PBEsol+SOC run on U2Rh2Ga (P4/mbm) (remark: doubtful) finished: near-Fermi-level density of states (DOS, window half-width ≈ 0.2 eV) = 2.144 states/eV per atom, largest atomic spin magnetic moment = 0.824 μ_B, largest magnitude of the atomic orbital moment μ_L = 1.157 μ_B
DFT (LDA) run on S2Se2SnTi, nanosheet finished: WF = 6.03 eV
DFT-r2SCAN run on monoclinic CoMn4Pt3 (C2/m, no. 12) (remark: not the ground state) finished: net spin moment = 2.32 μB per atom
HSE03 run on TiCo2IrSi5 (P3m1) finished: theoretical bandgap = 0.00 eV
AM05 run on tetragonal AlAs2Ga (P-4m2, no. 115), +1.8% shear strain between [100] and [001] finished: average electron effective mass = 0.07 m_0
AM05 run on monoclinic AgKO2 (C2/m, no. 12) (remark: doubtful: it includes the strain energy of another functional's geometry) finished: total-energy difference E − E_Pmmm = 0.540 meV/atom
DFT-r2SCAN run on orthorhombic La2LiMgRu2Si4 (C222, no. 21) finished: cell volume per atom = 18.4 A^3/atom
DFT-r2SCAN run on rhombohedral Mn2O6TiZn (R3, no. 146) finished: C44 = 46.89 GPa, largest atomic spin magnetic moment = 4.146 μ_B, Hill-averaged Poisson ratio = 0.333, longitudinal wave velocity of the polycrystalline aggregate = 7.207 km s⁻¹, polycrystalline shear wave velocity = 3.604 km s⁻¹, Debye characteristic temperature from elastic data = 555.7 K
DFT-r2SCAN run on orthorhombic As4B2In3Sb (Imm2, no. 44), -2.4% uniaxial strain along [100] finished: distance from indium to the furthest atom in its first coordination sphere = 2.793 Å, mean ε_trans = 0.725 %
HSE06+D3 run on trigonal F6H8N2Ti (P-3m1, no. 164) finished: cell volume per atom = 8.3 A^3/atom [expt.: volume = 8.39 Å³/atom (diffraction)]
DSH run on PdSiSe3 (C2/m), +2% uniaxial strain along [100] finished: theoretical bandgap = 2.20 eV
r²SCAN+D3(BJ) run on trigonal Mo3ReS7Se (P3m1, no. 156) finished: near-Fermi-level density of states (DOS, window half-width ≈ 0.4 eV) = 0.307 states/eV per atom, electron spin polarization in an energy window around E_F = 25.02 %, G_H = 30.61 GPa, VRH-averaged elastic modulus E = 76.59 GPa, C11 = 161.3 GPa, C12 = 69.87 GPa
PET-OMAD-S (machine-learned potential) run on chalcopyrite AgGaSe2 (I-42d, no. 122), at 2 GPa finished: cell volume per atom = 23.5 A^3/atom [expt.: AgGaSe2 (I-42d) at ambient pressure: volume = 24.42 Å³/atom (diffraction)]
DFT-HSE06 run on trigonal Ga2MgRh2Y (P-3m1, no. 164) finished: frequency of the lowest Γ-point optical mode (negative values denote imaginary frequencies) = 106.2 cm-1
PET-MAD-S 1.6+D3(BJ) (machine-learned potential) run on trigonal Al4Ga4SSe7 (P3m1, no. 156), +4.5% biaxial strain in the (0001) plane, other dimensions held finished: E(ε) − E(0) = 35.30 meV/atom, average in-plane stress (σ_xx + σ_yy)/2 (tensile > 0) = 4.725 GPa
DFT-HSE06 run on rhombohedral Al4As3In3P4 (R3m, no. 160), at 4.5 GPa finished: theoretical bandgap = 1.19 eV